First-principles data

r2SCAN+rVV10 run on NaInSi2O6 in C2/c finished: bulk modulus B0 = 112 GPa; vs expt.: bulk modulus = 109 GPa (single crystal, single-crystal X-ray diffraction in a diamond anvil cell to 7.83 GPa)